DFT results

Q: What does PET-OMAD-S (machine-learned potential) give for InGaSe2 in I4/mcm?
A: The formation energy is -0.5 eV/atom.

Task: estimate the PBEsol result for CrMgSi in C2, No. 5.
Answer: density of states within about 0.2 eV of the Fermi level 0.661 states/eV per atom, spin polarisation near the Fermi level -21.78 % and largest spin moment on one atom 0.514 μB

Task: estimate the GFN1-xTB (tight binding) result for ordered Sn$_{0.25}$Ge$_{0.75}$ in P3m1, No. 156 (+0.5% [0001] uniaxial strain).
Answer: volume 26 Å³/atom

Task: estimate the PBE result for thallium monosulfide in I4/mcm, No. 140.
Answer: calculated band gap 0.0 eV
In experiments on TlS (α-NaFeO2 type, R-3m), the optical gap is 1.0 eV (normal conditions, approximate, optical absorption).

Task: estimate the PBEsol result for In$_{2}$Sc$_{5}$N$_{7}$ in Immm, No. 71 (-1.6% [100] uniaxial strain).
Answer: longest distance from Sc to its first shell of neighbours 2.278 Å and mean transverse strain 0.345 %

Q: What does PW91 give for w-BN in P63mc (remark: without LO-TO splitting)?
A: The highest zone-center phonon is 1122 cm-1.
Experiment gives BN (hexagonal, AA' stacking, P63/mmc) a highest zone-centre phonon of 1366 cm⁻¹ (Raman spectroscopy).

Task: estimate the SevenNet-0 (machine-learned potential) result for lead zirconate titanate 50/50 in Pmm2, No. 25 (-0.75% equibiaxial strain in (100)).
Answer: volume 14 Å³/atom

Task: estimate the optB86b-vdW result for GaMg$_{2}$AgSe$_{4}$ in Pmn2$_{1}$, No. 31.
Answer: electron effective mass 0.15 m_e